Li2CoSnS4 (I-42m); PBEsol; net moment 0.38 μB per atom
VSn2S5Se (P3m1); PBEsol; net moment 0.11 μB per atom
C2CuN2S2 (P2_1/c); r2SCAN+D3(BJ); net moment 0.14 μB per atom
HfNi2Ga (Fm-3m), in the TiNi2Ga lattice; MS-B86bl; net moment 0.00 μB per atom
Na2CoSnI6 (R3); HSE06 (remark: doubtful: the run may have ended in a false, metastable or unconverged electronic or spin state); net moment 0.17 μB per atom
Cd2MnICl5 (Cm); HSE06; net moment 0.56 μB per atom
MnGaGe (P4/nmm), (100)-plane biaxial strain: -3.6%; HISS; net moment 1.27 μB per atom [measured: unstrained MnGaGe (P4/nmm): net moment = 0.553 μB/atom (at 4.2 K, from the saturation magnetisation)]
Sr2FeO2Cl2 (I4/mmm); optB86b-vdW; net moment 0.50 μB per atom
MnPd8 (I4/mmm); rev-vdW-DF2; net moment 0.59 μB per atom
Ba2TiFeO6 (Fm-3m); r2SCAN; net moment 0.40 μB per atom
NaTbO2 (I41/amd); HSE06; net moment 1.50 μB per atom
Heusler MnCo2Si (Fm-3m), +1% biaxial strain in the (001) plane, other dimensions held; r2SCAN; net moment 1.25 μB per atom [measured: unstrained MnCo2Si (Fm-3m): saturation moment per atom = 1.27 μB (ground state)]